First-principles data

In₄BiSb₂Se in I-42m by DFT-PBEsol → average volume per atom 35.2 A^3/atom
V₄C₂AsSe in P-6m2 by BEEF-vdW → enthalpy of formation -0.53 eV per atom
MnPtNi₄ in Cmmm, uniaxially strained by -0.75% along [100] by SevenNet-l3i5 (machine-learned potential) → elastic strain energy 0.281 meV per atom, stress along the uniaxial loading direction (positive for tension) -0.953 GPa
SrCaRh₄Sn₄ in Cmmm, uniaxial strain ∥ [001]: +3%, transverse dimensions constant by DFT-r2SCAN (remark: without LO-TO splitting) → highest phonon wavenumber at q = 0 (without LO–TO splitting) 219 cm^-1
MgSc2HfO6 in R-3 by BLYP → average volume per atom 12.8 A^3/atom
Ta₄V₄AlSn₃ in P2/m by DFT-PBEsol → enthalpy of formation 0.02 eV per atom
Sn₂In₂STe₄ in P-3m1 by rVV10 → average volume per atom 31.4 A^3/atom
WMoRu₃Ag₃ in Amm2 by TM → average volume per atom 15.1 A^3/atom
CaLaPdAg in Amm2 by MACE-MPA-0 (machine-learned potential) (remark: without LO-TO splitting) → highest phonon wavenumber at q = 0 (without LO–TO splitting) 163 cm^-1
CuZn₂AlS₄ in I-42m by DFT (LDA) → average volume per atom 18.2 A^3/atom
IrAg₂CuAl₄ in P3m1, uniaxially strained by -0.8% along [11-20] by PET-MAD-S 1.6 (machine-learned potential) → average volume per atom 15.7 A^3/atom
Al₄P₃As in R3m, (0001) biaxial strain, ε = -1% by PET-OMat-S (machine-learned potential) → average κ_L at 300 K 46.05 W m-1 K-1, 300 K lattice thermal conductivity (LTC) transverse to the c axis 55.64 W m-1 K-1, mean phonon thermal conductivity κ_ph at 300 K, excluding phonon-isotope scattering 46.05 W m-1 K-1
VPdNi₂Ge₂ in P4mm by DFT-HSE06 → calculated VBM–CBM gap 0.00 eV
Ca₂SrSn₂O₇ in I4/mmm by DFT-r2SCAN → m_e* 0.36 m0
AlWN₃ in P2₁/m by DFT-r2SCAN (remark: without LO-TO splitting) → highest phonon wavenumber at q = 0 (without LO–TO splitting) 1009 cm^-1
Zn₃SnSe₄ in I-42m by DFT-HSE06 → ρ 4.948 g/cm3, average nearest-neighbor distance 2.536 Å, lattice parameter along the a axis 6.000 Å, cell parameter along the c axis 11.76 Å, average distance from the Se site to its 3 nearest neighbors 2.498 Å
Ga4NAs2Sb in I-42m by DFT-PBEsol → bulk modulus 81 GPa
Na4Zn in I4/mmm by DFT-PBEsol (remark: doubtful) → near-Fermi-level density of states (DOS, window half-width ≈ 0.2 eV) 0.459 states/eV per atom
cubic hafnium(IV) nitride in I-43d by DD-RSH-CAM → calculated smallest valence-to-conduction band gap at the same k-point 1.869 eV [lab value: band gap = 2.05 eV (soft X-ray absorption and emission spectroscopy)]
NbPt₃ in Pm-3m by DFT-PBEsol → bulk modulus 281 GPa
Zr₃Nb₃Ir₂ in Pmm2 by DFT-PBEsol → bulk modulus 192 GPa
K6O2S in P-31m, at 6 GPa by PBEsol0 → lowest optical phonon frequency at Γ (imaginary shown as negative) -114.2 cm^-1
ScTi₂InC in P4/mmm by DFT-PBEsol (remark: without LO-TO splitting) → highest phonon wavenumber at q = 0 (without LO–TO splitting) 632 cm^-1
B2 LuZn in Pm-3m by DFT-PBEsol → enthalpy of formation -0.34 eV per atom
Li3BrICl in Cc, +1.5% biaxial strain in the (100) plane, other dimensions held by r2SCANh → calculated smallest valence-to-conduction band gap at the same k-point 5.593 eV
Zn2SeTe in R-3m by DFT-PBEsol → enthalpy of formation -0.27 eV per atom
HgZn2Te3 in C2 by r2SCAN+D3(BJ) (remark: doubtful: it includes the strain energy of another functional's geometry) → enthalpy of formation -0.31 eV per atom
WMo2O8 in P-3m1, +3% biaxial strain in the (0001) plane, other dimensions held by PBEsol+DMFT → maximum PM-phase persistent d-shell moment 0.115 Bohr magnetons, largest instantaneous d-shell magnetic moment 1.592 Bohr magnetons, ratio of the quasiparticle effective mass to the band mass 1.073
BaIr3B2 in P6/mmm by SG4 → enthalpy of formation -0.39 eV per atom
Ga₃NPSb in P3m1, 8 GPa by DFT-HSE06 → average volume per atom 18.2 A^3/atom
CdIn₂PbO₆ in R3 by DFT-r2SCAN → ρ 8.045 g/cm3, average nearest-neighbor distance 2.147 Å, lattice parameter along the a axis 5.598 Å, cell parameter along the c axis 14.72 Å, average distance from the In site to its 3 nearest neighbors 2.137 Å
Pt₃Zn in Cmmm by DFT-HSE06 → near-Fermi-level density of states (DOS, window half-width ≈ 0.2 eV) 0.582 states/eV per atom, avg. Fermi velocity v_F 6.020 10⁵ m/s